## Hf2TiVAs2 (P-4m2)
DFT-r2SCAN results
atomic volume: 16.7 Å³/atom

## CaIn2Pt5 (I4/mmm)
DFT-r2SCAN results
atomic volume: 17.3 Å³/atom

## CoSn2 (I4/mcm)
DFT-r2SCAN results
atomic volume: 18.1 Å³/atom
experiment: volume 18.42 Å³/atom (diffraction)

## CNb8 (P-1)
DFT-r2SCAN results
atomic volume: 16.8 Å³/atom

## CsMnSe2 (I-42d)
DFT-r2SCAN results
atomic volume: 32.8 Å³/atom

## O5SiTe (C2/c)
r2SCAN+rVV10 results
atomic volume: 12.3 Å³/atom

## I3O2W2 (C2/m), spin polarisation off
r2SCAN+rVV10 results
atomic volume: 26.4 Å³/atom

## Cu3InO3 (P2/c)
DFT-r2SCAN results
atomic volume: 12.7 Å³/atom

## AlAs2Ti (Pnma)
r2SCAN+rVV10 results
atomic volume: 19.2 Å³/atom

## Al2BaO5Pd (C2)
DFT-r2SCAN results
atomic volume: 14.5 Å³/atom

## Re4OsC (P-3m1)
DFT-r2SCAN results
atomic volume: 13.0 Å³/atom

## AlSb3Zn3 (P3)
r2SCAN+rVV10 results
atomic volume: 23.6 Å³/atom

## MoSe (Pmm2), spin polarisation off
r2SCAN+rVV10 results
atomic volume: 19.9 Å³/atom

## Cs3NaRu2O8 (P-3m1)
DFT-r2SCAN results
atomic volume: 20.1 Å³/atom

## BaCoPtO4 (P21/m)
r2SCAN+U results
atomic volume: 14.5 Å³/atom

## As2S3Si3 (Fm-3m)
r2SCAN+rVV10 results
atomic volume: 30.5 Å³/atom

## BCoMnO5 (P21/c)
r2SCAN+U results
atomic volume: 8.5 Å³/atom

## C3GaN5 (Pm)
r2SCAN+rVV10 results
atomic volume: 14.0 Å³/atom

## Fe3CoAl4 (Cmmm)
DFT-r2SCAN results
atomic volume: 12.2 Å³/atom

## KFeO2 (P212121)
r2SCAN+U results
atomic volume: 15.6 Å³/atom
experiment: KFeO2 (Pbca): volume 15.55 Å³/atom (diffraction)

## CuF7OSn (P-1)
r2SCAN+rVV10 results
atomic volume: 12.2 Å³/atom

## BaIn2Pb2Sb2 (R-3m)
DFT-r2SCAN results
atomic volume: 37.6 Å³/atom

## Al2O5Si (Pnnm)
r2SCAN+rVV10 results
atomic volume: 10.6 Å³/atom
experiment: volume 10.70 Å³/atom (298 K, diffraction)

## MnFeAs2 (Pmn21)
DFT-r2SCAN results
atomic volume: 15.5 Å³/atom